First-principles data

[PBEsol] Al5 In1 P1 Sb5 (space group P3m1), in the unit cell of InGa5PSb5: bulk modulus K = 59 GPa
[r2SCAN+D3(BJ)] Ge1 Mg1 N2 (space group R-3m), -0.5% [1-100] uniaxial strain: volume per atom = 9 A^3/atom
[SevenNet-l3i5 (machine-learned potential)] Cd2 Ru1 Zr6 (space group P-62m): elastic modulus C44 = 20.12 GPa, Voigt-Reuss-Hill Poisson ratio ν_VRH = 0.437, longitudinal sound velocity vl (polycrystalline) = 3.529 km s⁻¹, transverse acoustic velocity vT in polycrystalline form = 1.178 km s⁻¹, θD^el = 142.6 K
[optB88-vdW] Re2 S4 Se2 Ti1 (space group P3m1), at 4 gigapascals: calculated energy band gap = 0.0 eV
[rVV10] C7H7NO3S (space group P-1), at 4 GPa: volume per atom = 8 A^3/atom; vs experiment: C7H7NO3S (P-1) at ambient pressure: volume = 10.10 Å³/atom (120 K, diffraction)
[SCAN] Ga3 Mn1 Y2 Zn4 (space group P-4m2): net spin moment = 0.4 μB per atom
[r2SCAN] CdHgZn2Te4 (space group Amm2), Cm order with 46% unlike pairs: effective mass of electrons = 0.07 mₑ
[HSE06] Ag2 Ba1 Ge1 S1 Se3 (space group Cm), under uniaxial strain of -2.25% in the [100] direction, other dimensions fixed: calculated energy band gap = 1.1 eV
[MS1] Pd1 Sn4 (space group Ccce), +3% [100] uniaxial strain (remark: doubtful: the cell may not be fully relaxed): volume per atom = 24 A^3/atom; vs experiment: unstrained Pd1 Sn4 (Ccce): volume = 23.55 Å³/atom (diffraction)
[TASK] Hf3 S4 Se4 Ti1 (space group P-3m1): calculated energy band gap = 0.4 eV
[PBEsol] Cu2MnTiS4 (space group Fmm2): effective mass of electrons = 0.74 mₑ
[PET-OMat-S (machine-learned potential)] Nb6AlGaC2 (space group Amm2), +1% biaxial strain in the (010) plane: volume per atom = 15 A^3/atom
[mBEEF] Ag2 Pd5 Te1 (space group I4mm), under uniaxial strain of +2.4% in the [001] direction, other dimensions fixed: mean density of states in a window of roughly ±0.2 eV centred on EF = 0.452 states/eV per atom
[r2SCAN+rVV10] Pt1 S8 Sn2 V1 (space group P2/m), -1.2% [100] uniaxial strain: volume per atom = 21 A^3/atom
[BEEF-vdW] B4 Co3 Fe4 Pd1 (space group Amm2), [100]–[010] shear strain: +3.6%: net spin moment = 0.9 μB per atom
[PBEsol] monoclinic BaBiO3 (space group C2/m): shortest Bi–X distance (X any atom) = 2.138 angstrom